Simulation summary

Compound  Symmetry  Case  Method  Average volume per atom [Å3/atom]  experiment
MoSi3C4  Pmm2  Pm order  MACE-MPA-0 (machine-learned potential)  11  -
BaPtTeS6  #162  -  PET-OMat-S (machine-learned potential)  27  -
gold copper oxide AuCuO  #11  +1% biaxial strain parallel to (100)  DFT (PBEsol)  15  -
calcium yttrium telluride Ca3YTe4  #65  -  DFT (r2SCAN)  31  -
HgSnS  P3m1  -  DFT (r2SCAN)  28  -
beta-tridymite SiO2  -  -  BKS (force field)  17  volume 15.23 Å³/atom (diffraction)
intermetallic NiPtCu6  #129  -  SevenNet-0 (machine-learned potential)  12  -
C3H6N2S  #14  pressure: 2 GPa  r2SCAN+D3(BJ)  8  C3H6N2S (P21/c) at ambient pressure: volume 9.55 Å³/atom (120 K, diffraction)
intermetallic Sc3CoIn2  #123  -  MACE-MPA-0 (machine-learned potential)  20  -
strontium copper tungsten oxide Sr2CuWO6  #87  -  DFT (r2SCAN)  12  volume 12.32 Å³/atom (diffraction)
Sc2B3N5  #119  -  DFT (PBEsol)  9  -
SnPb3STe3  #156  -  mBEEF  41  -
AlTeS  P21/c  -  DFT (r2SCAN)  23  -
intermetallic SrCaIr3Rh  #160  -  DFT (r2SCAN)  18  -
intermetallic WNi2Ga  #123  -  DFT (r2SCAN)  12  -
intermetallic Zr2Zn3Al3  #47  -1.5% biaxial strain parallel to (100)  DFT (PBEsol)  16  -